Computed values

Eu2PdPtGe6 (Amm2) by TASK => net magnetic moment μ 1.4 μB per atom
Ni2CuZn (C2/m), on the lattice of Ir2CuZn by PBEsol => net magnetic moment μ 0.1 μB per atom
CuNiO₂ (No. 12), biaxially strained by +0.5% in the (001) plane by r2SCAN+SOC (remark: doubtful) => net magnetic moment μ 0.3 μB per atom
PtMn (P4/mmm), -0.8% uniaxial strain along [001] by r2SCAN => net magnetic moment μ 0.0 μB per atom
CoSn₂I₆ (No. 12), at the lattice parameters of CoPb₂I₆ by M08-SO => net magnetic moment μ 0.3 μB per atom
MnGa₄ (No. 58) by PBEsol (remark: not the ground state) => net magnetic moment μ 0.6 μB per atom
InMnGaF₆ (No. 149), +3% (0001) biaxial strain, out-of-plane dimension fixed by AM05 => net magnetic moment μ 0.6 μB per atom
Cd₄MnSeTe₄ (No. 160) by HSE12s (remark: not the ground state) => net magnetic moment μ 0.5 μB per atom
Ba₂RuAlO₆ (No. 225), [110]–[001] shear strain: +1.5% by rev-vdW-DF2 (remark: not the ground state) => net magnetic moment μ 0.3 μB per atom
MnFeNi₄Cu₂N₂ (No. 139) by PBEsol (remark: not the ground state) => net magnetic moment μ 0.6 μB per atom
ZrMnZn₄ (No. 216) by r2SCAN+rVV10 => net magnetic moment μ 0.2 μB per atom
L12 FePd₃ by PBEsol => net magnetic moment μ 1.1 μB per atom; vs experiment: saturation moment per atom 1.147 μB (experimental moment per unit cell)